Computed values

Compound & Symmetry & Case & Theory & Remark & Volume [Å³ per atom] & observed \\
\hline
TiPdNi4 & F-43m & +1.2% uniaxial strain along [001] & vdW-DF2 & - & 13.3 & - \\
Ga2CrTeO8 & Cmmm, orthorhombic & - & r²SCAN & - & 10.2 & - \\
orthorhombic Pd$_{7}$PbSb$_{2}$ & No. 69 & - & r²SCAN & - & 18.3 & - \\
tetragonal carbon tetraiodide & No. 121 & - & PET-OMAD-S+D3(BJ) (machine-learned potential) & doubtful: it relaxed to a cell whose proportions differ from the given one's by over 8% & 31.0 & - \\
tetragonal AgIn$_{6}$Sn & No. 123 & - & PBEsol & - & 24.2 & - \\
trigonal WNb$_{3}$C$_{2}$N$_{2}$ & No. 156 & - & r²SCAN & - & 10.9 & - \\
tetragonal potassium niobium oxide & - & - & PBEsol & - & 12.8 & volume 12.98 Å³/atom (diffraction) \\
In2GaSe2S & P3m1 & at 1.5 GPa & SevenNet-l3i5+D3(BJ) (machine-learned potential) & - & 25.8 & - \\
tetragonal K$_{2}$CdGeSe$_{4}$ & No. 82 & - & PBEsol+D3 & doubtful: it relaxed to a cell whose proportions differ from the given one's by over 8% & 29.0 & - \\
V9Ir & C2/m & - & r²SCAN & - & 13.3 & - \\
rhombohedral Ti$_{2}$Zr$_{2}$CN$_{3}$ & No. 166 & - & r²SCAN & - & 11.1 & - \\
cubic Pb$_{2}$FeNbO$_{6}$ & No. 225 & +2.4% uniaxial strain parallel to [110] & PBEsol & not the ground state & 12.7 & - \\
tetragonal Pb$_{3}$Mg$_{2}$S$_{5}$ & No. 139 & - & MACE-MPA-0 (machine-learned potential) & - & 24.0 & - \\
hexagonal RbYbS$_{2}$ & No. 194 & - & r²SCAN & - & 26.2 & RbYbS2 (R-3m): volume 26.11 Å³/atom (293 K, diffraction) \\
trigonal ScNb$_{3}$C$_{2}$P$_{2}$ & No. 156 & +0.5% uniaxial strain parallel to [1$\bar{1}$00] & HSE06 & - & 13.8 & - \\
rhombohedral HgCrF$_{6}$ & No. 148 & - & PBEsol & - & 13.5 & volume 13.54 Å³/atom (diffraction) \\
WC-type niobium mononitride & No. 187 & - & r²SCAN & - & 10.9 & volume 10.44 Å³/atom (diffraction) \\
IrNi5 & C2/m & +0.8% uniaxial strain along [001] & PBEsol & - & 11.1 & - \\
tetragonal Ta$_{2}$Co$_{2}$AlAs & No. 122 & - & HSE06 & - & 15.0 & - \\
tetragonal Cs$_{2}$TiClBr$_{5}$ & No. 107 & - & vdW-DF-cx & - & 32.2 & - \\
tetragonal strontium hexafluoroaurate & No. 115 & - & rev-vdW-DF2 & - & 17.0 & - \\
monoclinic C$_{4}$H$_{3}$Cl$_{2}$NS & No. 14 & at p = 6 GPa & r2SCAN+D3(BJ) & - & 11.3 & C4H3Cl2NS (P21/c) at ambient pressure: volume 15.05 Å³/atom (293 K, diffraction) \\
tetragonal La$_{2}$Ni$_{4}$InSi$_{3}$ & No. 115 & -3% uniaxial strain parallel to [100] & PBEsol & - & 16.5 & - \\
tetragonal C$_{4}$H$_{8}$I$_{4}$Sn & No. 114 & biaxially strained by +1.5% in the (110) plane & rVV10 & - & 18.7 & unstrained C4H8I4Sn (P-421c): volume 19.25 Å³/atom (298 K, diffraction) \\
PbZn3S2Se2 & Cmm2 & - & PBEsol & - & 23.2 & - \\
HfTi2Cr2N5 & R-3m & - & PET-OMat-S (machine-learned potential) & not the ground state & 9.7 & - \\
monoclinic VZrS$_{2}$Se$_{2}$ & No. 12 & - & r2SCAN+D3(BJ) & - & 21.9 & - \\
monoclinic TiTa$_{2}$SnSe$_{8}$ & No. 10 & - & rev-vdW-DF2 & - & 23.2 & - \\
orthorhombic MgCdHg$_{2}$Se$_{4}$ & No. 25 & - & r2SCAN+D3(BJ) & - & 28.1 & - \\
monoclinic C$_{3}$H$_{3}$ClN$_{2}$O$_{3}$ & No. 11 & - & rVV10 & - & 11.2 & - \\
tetragonal HfIrSb & No. 129 & - & optPBE-vdW & - & 22.7 & - \\
orthorhombic La$_{4}$PtZn$_{2}$Pd & No. 25 & - & HSE12s & - & 27.2 & - \\